First-principles data

| Compound | Symmetry | Case | experimental value | Method | Remark | Result |
|---|---|---|---|---|---|---|
| BaVO3 | P21/m | on the lattice of SrVO3 | - | BEEF-vdW | - | highest spin moment of any atom 0.965 μB |
| Fe3Sn | P6_3/mmc | moments aligned in the same direction | Fe3Sn (P63/mmc): ordered moment = 2.27 μB (single crystal, for Fe, 2 K, SQUID saturation magnetisation per Fe) | DFT (PBEsol) | - | N(E) within ~0.2 eV of E_F 0.649 states/eV per atom; spin polarization near the Fermi level -6.04 %; highest spin moment of any atom 2.206 μB |
| CaMgSi2P4 | I-4 | - | - | r2SCAN meta-GGA | - | reciprocal of the direction-averaged inverse hole effective mass 0.517 m_e |
| MoRu4Al3 | Fmmm | - | - | DFT (PBEsol) | doubtful: it relaxed to a cell whose proportions differ from the given one's by over 8% | N(E) within ~0.4 eV of E_F 0.456 states/eV per atom |
| C14H24Si2 | C2/m | - | - | rVV10 | doubtful | m_e* 2.57 m_e |
| C2H2BClF3N | P-1 | at 0.5 GPa | - | r2SCAN+D3(BJ) | - | lattice parameter along the a axis 7.312 angstrom; b-axis lattice constant 7.338 angstrom; lattice constant c 9.008 angstrom; theoretical density 2.031 g/cm^3; mean nearest-neighbour distance 1.283 angstrom; shortest bond length from N to its first coordination sphere 1.142 angstrom |
| K2BaPb2Te4 | C2/m | - | - | PET-OMat-S (machine-learned potential) | without LO-TO splitting | maximum zone-center phonon frequency (no LO-TO splitting) 129 cm-1 |
| Ba2Cu2Cd2S5 | C2/m | - | - | GAM | - | m_e* 0.25 m_e |
| C5FeS5 | C2/c | at 4 GPa | - | r2SCAN+rVV10 | - | wavenumber of the lowest-lying optical phonon at the Brillouin zone centre (negative if imaginary) 30.51 cm-1 |
| Mn2Cr3AlS8 | R-3m | - | - | PET-OMat-S (machine-learned potential) | - | formation enthalpy -0.78 eV atom⁻¹ |
| W3VSe3Te5 | P3m1 | - | - | HSE06 hybrid DFT | - | magnetic moment per atom 0.09 μB per atom |
| Sc2CoAs | Amm2 | - | - | PBEsol+DMFT | - | largest paramagnetic-state d-shell local moment at long times 0.275 μB; maximum instantaneous local moment of a d shell 1.445 μB; mass enhancement factor 1.352 |
| Ag2Cu7 | P-31m | - | - | mBEEF | doubtful: it includes the strain energy of another functional's geometry | formation enthalpy 0.09 eV atom⁻¹ |
| Sr2PbH8 | C2/m | - | - | B3LYP | - | calculated bandgap 2.47 eV |
| LaSiNbO6 | P-31c | - | - | HSE06 hybrid DFT | - | m_e* 1.35 m_e |
| rhombohedral S | R-3 | under 1.5 GPa pressure | S (R-3) at ambient pressure: highest zone-centre phonon = 471 cm⁻¹ (183 K, Raman) | rev-vdW-DF2 | without LO-TO splitting | maximum zone-center phonon frequency (no LO-TO splitting) 434 cm-1 |